Calculated properties

When unstrained Mo0.5W0.5S2 (alloy, P63/mmc) is measured, the smallest direct gap is 1.86 eV (300 K, A exciton transition energy, exciton binding not added). WMoS4 [P-6m2] (+2% biaxial strain in the (0001) plane) was studied in LDA+SOC, where its calculated lowest direct band-gap energy E_dir equals 1.145 eV.

GaScN2 [Cm] was studied in DFT-PBE, where its calculated lowest direct band-gap energy E_dir equals 2.812 eV.

Measurements on SiC (3C, F-43m) find a smallest direct gap of 6.0 eV (298 K). moissanite-6H (SiC) (started as P63mc (form 2)) was studied in WC, where its calculated lowest direct band-gap energy E_dir equals 3.035 eV.

cubic Y2Si2O7 [Fd-3m] (at 6 GPa) was studied in HSE06@PBE, where its calculated lowest direct band-gap energy E_dir equals 7.161 eV.

Within HSE03, tetragonal SrPbTi2O6 [P4mm] is found to have a calculated lowest direct band-gap energy E_dir of 3.512 eV.

trigonal Te2MoO9 [P-3m1] (at 15 GPa) was studied in DFT-r2SCAN, where its calculated lowest direct band-gap energy E_dir equals 1.922 eV.

orthorhombic ordered Mg0.5Cd0.5Se0.25Te0.75 [Fmm2] (+1.6% biaxial strain in the (001) plane) was studied in HSE06@PBE, where its calculated lowest direct band-gap energy E_dir equals 2.110 eV.

Within GW (G₀W₀@PBE), orthorhombic InTaO4 [Cmmm] (+2% biaxial strain in the (100) plane) is found to have a calculated lowest direct band-gap energy E_dir of 3.703 eV.

Measurements on unstrained CdS (P63mc) find a band gap of 2.42 eV. Within HSE06@PBE, hexagonal CdS [P6_3mc] (on the lattice of CdSe) is found to have a calculated lowest direct band-gap energy E_dir of 1.755 eV.

Within mBJ, tetragonal Ba2ScGaO4F2 [I4/mmm] is found to have a calculated lowest direct band-gap energy E_dir of 4.989 eV.

Within HSE06@PBE, orthorhombic ordered Mg0.875Zn0.125O [Cmmm] is found to have a calculated lowest direct band-gap energy E_dir of 6.233 eV.

monoclinic CsAg3S2 [C2/m] was studied in DFT-HSE06, where its calculated lowest direct band-gap energy E_dir equals 1.382 eV.

Ca2BiTaO6 [Pmm2] was studied in DFT-PBE, where its calculated lowest direct band-gap energy E_dir equals 1.968 eV.

Within HSE06@PBE, rhombohedral RbLaS2 [R-3m] (+2% biaxial strain in the (0001) plane) is found to have a calculated lowest direct band-gap energy E_dir of 3.887 eV.

ZnPbCl6 [R-3] was studied in DFT-PBE, where its calculated lowest direct band-gap energy E_dir equals 0.801 eV.

In experiments on SnO2 (tetragonal, P42/mnm), the band gap is 3.6 eV. Within HSE06@PBE, trigonal SnO2 [P3_221] is found to have a calculated lowest direct band-gap energy E_dir of 3.283 eV.

Within HSE06@PBE, hexagonal BeS [P6_3/mmc] is found to have a calculated lowest direct band-gap energy E_dir of 4.523 eV.

Within HSE06@PBE, tetragonal ordered Hf0.5Zr0.5SiO4 [I-4] is found to have a calculated lowest direct band-gap energy E_dir of 6.609 eV.

Li8GeO6 [P63cm] was studied in PBE+U, where its calculated lowest direct band-gap energy E_dir equals 3.951 eV.

Ba3SrTa2O9 [P-3m1] was studied in DFT-PBEsol, where its calculated lowest direct band-gap energy E_dir equals 3.583 eV.

In the lab, GeO2 (rutile, P42/mnm) at ambient pressure shows a band gap of 4.6 eV (single crystal, spectroscopic ellipsometry). β-quartz GeO2 (at 4 GPa) was studied in DFT-PBEsol, where its calculated lowest direct band-gap energy E_dir equals 3.504 eV.

Within HSE06@PBE, orthorhombic CaSi6N8 [Imm2] is found to have a calculated lowest direct band-gap energy E_dir of 4.864 eV.

orthorhombic ordered HfSn0.5Ge0.5O4 [Immm] was studied in PBE0, where its calculated lowest direct band-gap energy E_dir equals 4.495 eV.

Within SCAN, a 2D sheet of ordered W0.5Mo0.5Se2 (+1.5% uniaxial strain in its plane, at right angles to a shortest lattice vector) is found to have a calculated lowest direct band-gap energy E_dir of 1.498 eV.